Simulation summary

Within r2SCAN+U, NiRhTeO6 (P42nm) (at 300 K) is found to have a frequency at which the normalised accumulated lattice thermal conductivity for 100 nm crystallites reaches 50% of 120 cm^-1 and a frequency at which the normalised accumulated lattice thermal conductivity for 100 nm crystallites reaches 90% of 234 cm^-1.

Pd₂SrP₂ (I4/mmm) was studied in r2SCAN, where its plasma frequency equals 5.0 eV, its square root of the mean-square Fermi velocity equals 0.68 ×10⁶ m/s, its total DOS at the Fermi level (both spins) equals 0.36 per eV per atom, its electron-phonon interaction constant λ_el-ph equals 0.53, its electron-phonon coupling parameter for transport equals 0.54 and its median phonon energy weighted by α_tr²F(ω)/ω equals 9.8 meV. When it is measured, the electron–phonon coupling constant is 0.42 (single crystal, by McMillan's formula).

Holes in Ga₅PtLa₃O₁₄ (P321) was studied in HSE06+SOC (remark: The holes are so heavy that they may hop rather than move in bands, which the calculation assumes), where its 300 K Seebeck coefficient when doped to 1e+18 carriers per cubic centimeter equals 734 μV K⁻¹, its 300 K Seebeck coefficient when doped to 1e+19 carriers per cubic centimeter equals 536 μV K⁻¹, its 300 K Seebeck coefficient when doped to 1e+20 carriers per cubic centimeter equals 338 μV K⁻¹ and its 300 K Seebeck coefficient when doped to 1e+21 carriers per cubic centimeter equals 135 μV K⁻¹.

RbFeF4 (Pbcm) was studied in r2SCAN+U and HSE06, where its electronic contribution to the dielectric constant equals 2.31, its ionic part of the relative permittivity equals 6.09, its real part of the refractive index equals 1.52, its double refraction equals 0.008, its reflectance R (hν < E_g) equals 0.043 and its electronic polarizability α_e equals 6.66 Å³ per formula unit.

Within r2SCAN, lanthanum dioxymonocyanamide (P3̄m1) is found to have an electronic contribution to the dielectric constant of 3.96, an ionic part of the relative permittivity of 9.17, a real part of the refractive index of 1.99, a double refraction of 0.282, a reflectance R (hν < E_g) of 0.110 and an electronic polarizability α_e of 13.8 Å³ per formula unit.

Within r2SCAN+rVV10, BiInTe3 (P21/m) (remark: without LO-TO splitting) is found to have an ω_max(Γ) of 209 cm^-1.

Within r2SCAN+U, Mn₄Sr₇O₁₅ (P2₁/c) (at 300 K) is found to have a phonon frequency at which cumulative κ_lat reaches 50% of the total of 51 cm^-1 and a phonon frequency at which cumulative κ_lat reaches 90% of the total of 313 cm^-1.

Within r2SCAN+SOC, holes in chalcopyrite ZnGeSb₂ (I4̄2d) (remark: The undoped crystal's own electrons and holes change the coefficient by 10 μV/K or more up to 10¹⁸ per cm³ at 300 K, up to 10¹⁹ at 600 K and up to 10²⁰ at 900 K, and the second set's often at heavier doping and lower temperature too. Those values, of which some even have their sign reversed, hang on the gap, and on giving electrons and holes the same relaxation time. r2SCAN usually makes a gap too narrow. HSE06 gives these bands a gap of 0.47 eV) is found to have a 900 K Seebeck coefficient when doped to 1e+18 carriers per cubic centimeter of -92 μV K⁻¹, a 900 K Seebeck coefficient when doped to 1e+19 carriers per cubic centimeter of -26 μV K⁻¹ and a 900 K Seebeck coefficient when doped to 1e+20 carriers per cubic centimeter of 154 μV K⁻¹.